Simulation summary

* GeAs2Te4 [#166], Mn replacing Ge, 1 out of 4: r2SCAN+rVV10 a-axis lattice constant 4.082 Å, c-axis lattice parameter 40.08 Å, avg. dopant–NN distance (6 neighbors) 2.866 Å, volume change per atom -0.758 %
* HfS2Cl2, I substituting for Cl in a sheet, 1 in 12: HSE03 CBM depth below vacuum 4.1 eV
* Ir-Co-Ni-Ga compound IrCo2NiGa4 [#166], (11-20) surface, 6.2 Å thick: PBEsol+DMFT max. long-lived d moment (PM state) 0.503 μ_B, max. instantaneous d moment 1.481 μ_B, quasiparticle mass enhancement factor m*/mb 1.620
* CdZn3Te4 [R3m], Al substituting for Cd, 1 in 4: HSE06 hybrid DFT (remark: doubtful: it includes the strain energy of another functional's geometry) ΔE_sub 1.3 eV
* SrNiCuGa [R3m], Li substituting for Cu, 1 in 8: r2SCAN meta-GGA a-axis lattice constant 4.201 Å, c-axis lattice parameter 15.77 Å, avg. dopant–NN distance (6 neighbors) 2.516 Å, volume change per atom 0.418 %
* CaYSeS [#160], neutral Ca on the Y site, 28 atoms/cell: vdW-DF2 density of states within about 0.4 eV of the Fermi energy 0.352 states/eV per atom
* yttrium copper arsenide YCu2As2 [#164], (11-20) surface, 4.0 Å thick: HSE06 hybrid DFT calculated bandgap 0.0 eV
* Sr-Au-Ga-Sn compound SrAu2Ga2Sn, (11-20) slab, ~9 Å thick, outermost Au replaced by Cd: DFT (PBEsol) average nearest-neighbor distance 2.791 Å, thickness between the outermost atoms 7.298 Å, distance from a substituted site to the nearest host atom in the film 2.697 Å
* enargite-type Cu3PSe4, Sn replacing Cu (site 1 of 2), 1 out of 12: DFT (PBEsol) ΔE_sub 0.9 eV
* Au-In-Sn compound AuInSn [#8]: optB88-vdW density of states within about 0.4 eV of the Fermi energy 0.384 states/eV per atom
* Sr-Pt-Zn-In compound Sr2Pt4Zn3In [#115], neutral Sr monovacancy, 30-atom simulation cell, with respect to the elemental phases: r2SCAN meta-GGA ΔEf 3.8 eV
* In5N2PAs2(100) surface [#44], 3.9 Å thick: DFT-LDA ionization potential (IP) 5.5 eV
* manganese tungsten oxide MnWO4 [#2]: AM05 density of states within about 0.4 eV of the Fermi energy 0.234 states/eV per atom, largest local magnetic moment (spin contribution) 4.231 μ_B; vs lab value: MnWO4 (P2/c): ordered moment 4.6 μB (for Mn, at a low temperature, by neutron powder diffraction, on a polycrystal)
* Al4NP3 [#160]: DD-r2SCANH calculated largest energy gap near the Fermi level 1.590 eV, calculated energy of the lowest unoccupied state relative to the highest occupied state 1.590 eV
* NbS2H [R3m]: r2SCAN meta-GGA electron band mass 0.70 m₀
* Ba4IrCuZn2 [P-6m2], (11-20) surface, 8.9 Å film: HSEsol density of states within about 0.2 eV of the Fermi energy 0.642 states/eV per atom
* Ca3STe2 [P63/mmc], (10-10) surface, 7.3 Å film: DFT (PBEsol) (remark: doubtful: the cells may differ in a second way, such as a distortion that only some of them made, so their differences needn't come from the stated change) ionization potential (IP) 3.9 eV
* Ca2Pt2Cd [Immm]: BEEF-vdW density of states within about 0.2 eV of the Fermi energy 0.407 states/eV per atom
* MgCu2-type LaAl2, In replacing Al, 1 out of 16: r2SCAN meta-GGA a-axis lattice constant 8.170 Å, avg. dopant–NN distance (6 neighbors) 2.950 Å, volume change per atom 1.421 %
* Nb-Zn-Ga compound NbZn2Ga [#123], neutral Ga monovacancy, 32-atom simulation cell, with respect to the elemental phases: HSE06 hybrid DFT (remark: doubtful: it includes the strain energy of another functional's geometry) ΔEf 2.3 eV
* Cu-Sn compound CuSn2 [#225], (110) surface, 11.3 Å thick: HSE06 hybrid DFT (remark: doubtful: it includes the strain energy of another functional's geometry) surface energy σ 0.5 J/m2
* magnesium selenide MgSe2 [#12], (010) surface, 8.9 Å thick: DFT (PBEsol) ionization potential (IP) 4.9 eV
* Ag-Zn-Sn compound Ag6Zn6Sn [#12], Mg replacing Zn (site 1 of 2), 1 out of 12: r2SCAN+SOC density of states within about 0.4 eV of the Fermi energy 0.249 states/eV per atom
* ZrTeHI [#160]: PET-OMat-S (machine-learned potential) (remark: doubtful: it includes the strain energy of another functional's geometry) E_form -0.9 eV atom⁻¹
* yttrium manganese selenide Y2MnSe4 [#141], Ga replacing Mn, 1 out of 4: r2SCAN meta-GGA a-axis lattice constant 8.190 Å, c-axis lattice parameter 11.55 Å, avg. dopant–NN distance (4 neighbors) 2.559 Å, volume change per atom -0.243 %
* Au-Cu compound AuCu4 [#139]: HSE06 hybrid DFT calculated bandgap 0.0 eV
* TaNb9 [P4/mmm], (110) surface, 4.6 Å film: HSE06 hybrid DFT (remark: doubtful: it includes the strain energy of another functional's geometry) surface energy σ 2.3 J/m2
* Hf-V-Ga compound HfVGa [#129], (100) surface, 5.5 Å thick: DFT-LDA density of states within about 0.2 eV of the Fermi energy 1.291 states/eV per atom
* Rh-Co compound RhCo4 [#139], (110) surface, 7.2 Å thick: r2SCAN meta-GGA magnetic moment per atom 1.7 μB/atom
* In6P5As(100) surface [#5], 18.8 Å thick: SevenNet-l3i5 (machine-learned potential) surface energy σ 0.6 J/m2
* Ba2CuO2F [#166], Mg replacing Cu, 1 out of 7: PBEsol+U net spin magnetisation per cell 1 μ_B, largest local magnetic moment (spin contribution) 0.328 μ_B
* tungsten molybdenum silicide WMo4Si3 [#140], (101) surface, 10.9 Å thick: r2SCAN meta-GGA calculated bandgap 0.0 eV